First-principles data

At the rVV10 level, Zr2Si (space group I4/mcm) shows a density of states within about 0.2 eV of the Fermi level of 0.528 states/eV per atom.

According to HSE06+D3(BJ), CdO6Sn3Zn2 (space group Cmm2) (constrained to the MgSn3Zn2O6 lattice) has a computed band gap of 0.33 eV.

At the HSE06 hybrid DFT level, Fe2Pt5Zn (space group I4/mmm) (spins antiparallel between neighbouring (001) planes) (remark: doubtful: it includes the strain energy of another functional's geometry) shows an energy relative to the ferromagnetic start of -6.19 meV per Fe atom.

According to DD-RSH-CAM, wolframite-type gallium orthotantalate (-2% (010) biaxial strain) has a computed band gap of 6.53 eV. When unstrained GaTaO4 (P2/c) is measured, the band gap is 4.61 eV (powder, diffuse reflectance).

According to r2SCAN meta-GGA, BiInS2 (space group C2/c) has a lattice constant a of 17.14 Å, a lattice constant b of 3.657 Å, a lattice constant c of 6.702 Å, a density of 6.352 g/cm³, a mean distance to the nearest neighbour of 2.615 Å and a β of the conventional cell of 105.0 °.

At the SevenNet-0 (machine-learned potential) level, Ag8CuSb3 (space group P3m1) shows a formation energy of 0.15 eV per atom.

At the r2SCAN meta-GGA level, BaKP (space group F-43m) (+1.2% (110) biaxial strain) shows a computed band gap of 1.43 eV.

According to DFT (PBEsol), F6Hg2Mg (space group P-31m) has a volume of 14.0 Å³ per atom.